First-principles data

## D019 YAl3 (P63/mmc)
PBEsol results
E_f: -0.46 eV atom⁻¹
experiment: formation enthalpy -186 kJ/mol (give or take 0.019, at 298 K, by high-temperature Calvet calorimetry)

## γ-Y2Si2O7 (P21/c), Zr substituting for Y, 12.5% Zr
PBEsol results
lattice parameter a: 4.680 Å
length of lattice vector b: 10.79 Å
lattice constant c: 5.576 Å
mean dopant-site bond length (CN = 6): 2.196 Å
per-atom volume change ΔV/V0: -0.771 %

## ZrSi2-type hafnium disilicide
PBEsol results
lattice parameter a: 3.654 Å
length of lattice vector b: 14.38 Å
lattice constant c: 3.636 Å
density: 8.160 g/cm3
average nearest-neighbour interatomic distance: 2.554 Å
minimum atomic pair distance r_min: 2.409 Å
experiment: a = 3.677, b = 14.55, c = 3.649 Å (X-ray diffraction, on the paper's own axes), density 8.05 g/cm³ (C49, X-ray density)

## CdZnTe2 (P3m1), (11-20) surface, 6.6 Å film
PBE results
ionisation energy: 5.43 eV

## magnesium metasilicate (MgSiO3) (C2/m), (0 0 1) surface, 22.1 Å thick
PBEsol results
E_vac − E_CBM: 3.28 eV

## HfZr3O8 (Amm2), neutral Hf-on-Zr antisite (site 1 of 2), 24-atom cell, from the pure elements
r2SCAN results
remark: doubtful
ΔEf: -0.31 eV

## zinc-blende InP (F-43m)
PET-OMat-S (machine-learned potential) results
compression modulus: 58 GPa
experiment: bulk modulus 71 GPa (from measured elastic constants)

## Zn2SeTe (Pmn21)
PBEsol results
effective mass of electrons: 0.09 mₑ

## GeSSe, neutral missing sulfur atom in a sheet, 36-atom supercell, elemental reference states
PBE results
ΔEf: 0.30 eV

## InN (F-43m), Sn substituting for In, 1 in 16
LAK results
remark: doubtful: it includes the strain energy of another functional's geometry
ΔE_sub: 0.40 eV

## SnPbSi2Ge4 (I-4)
r2SCAN results
E_f: 0.10 eV atom⁻¹

## L12 TaCo3 (Pm-3m), (111) surface, 4.1 Å film
PBEsol results
work function: 4.86 eV

## 2H-gallium arsenide
revPBE+D3(BJ) results
calculated bandgap energy: 0.71 eV
experiment: GaAs (ZnS type, F-43m): band gap 1.35 eV (298 K)

## W3MoS4O4 (Cm)
PBE+D3(BJ) results
cell volume per atom: 14.7 A^3/atom

## iridium platinum silicide IrPtSi2, film, in (100) orientation,, thickness ≈ 7 Å, indices referred to the ordered cell, Ni substituted for the outermost Ir
r2SCAN results
work function: 4.79 eV

## SnSSe (P63mc), arsenic on the selenium site, 1 in every 8, with +0.75% equibiaxial strain parallel to (0001) in the ordered crystal's frame
LDA results
remark: doubtful: the moment doesn't fit the electron count, so bands are partly filled on this k-mesh
net spin magnetic moment per cell: 0.715 μB
maximum atom-resolved spin moment: 0.120 μB

## H2CdO2, phosphorus on the oxygen site in a sheet, doped with 12.5% phosphorus
LDA results
calculated electronic gap between occupied and empty levels: 0.000 eV

## (0 1 0)-oriented Ga5As4Sb surface (Cm), 6.2 Å thick
r2SCAN results
remark: doubtful: it includes the strain energy of another functional's geometry
surface energy γ: 0.70 J/m²

## magnesium zinc sulfide MgZn2S3 (Cc)
LDA results
E_f: -1.09 eV atom⁻¹

## BaSrZr2O6 (P4/mmm)
PBE results
alloy formation enthalpy from the Pm-3m parent compounds BaZrO3 and SrZrO3: 1.181 meV per atom

## In2Ga3As5 (R3m), (11-20) surface, 8.4 Å film
SevenNet-l3i5 (machine-learned potential) results
surface energy γ: 0.45 J/m²

## Li3N-type sodium nitride
PBEsol results
cell volume per atom: 20.0 A^3/atom
experiment: Na3N (Pm-3m): volume 26.37 Å³/atom (293 K, diffraction)

## yttrium scandium nitride Y2Sc3N5 (C2/m), (1 0 0) surface, 9.5 Å thick
LDA results
E_vac − E_CBM: 2.83 eV

## rock-salt NaCl (Fm-3m), (110) surface, 9.9 Å film
r2SCAN+D3(BJ) results
remark: doubtful: it includes the strain energy of another functional's geometry
surface energy γ: 0.50 J/m²
experiment: NaCl (Fm-3m): surface energy 0.3 J/m² (in air, splitting)

## zinc-blende AlP (F-43m), (110) surface, 15.5 Å film
LDA results
E_vac − E_CBM: 4.76 eV

## InAlP2 (P-4m2), (100) surface, 10.0 Å film
r2SCAN results
E_vac − E_CBM: 4.30 eV

## CdI2-type magnesium iodide, 2D sheet, 2 ML
HSE06@PBE results
E_vac − E_CBM: 2.40 eV

## Ti4MoW3C4N4 (P3m1)
PBE results
electronic DOS in a window of about ±0.4 eV centered on the Fermi energy: 0.319 states/eV per atom
spin polarisation in the vicinity of the Fermi level: -3.75 %
maximum atom-resolved spin moment: 0.593 μB
alloy formation enthalpy from the P3m1 parent compounds TiWCN and TiMoCN: -0.721 meV per atom

## In2GaAsSb2 (P3m1), tellurium on the antimony site (next to 1 Ga and 3 In), 1-in-8 replacement
r2SCAN results
calculated electronic gap between occupied and empty levels: 0.000 eV

## Al5Sb2As3 (Cm)
PBEsol results
E_f: -0.28 eV atom⁻¹

## SnGeSe3S, 2D sheet
PBE+D3(BJ) results
reciprocal of the direction-averaged inverse hole effective mass: 0.323 mₑ

## Al2SbP (R3m)
PBEsol results
cell volume per atom: 24.6 A^3/atom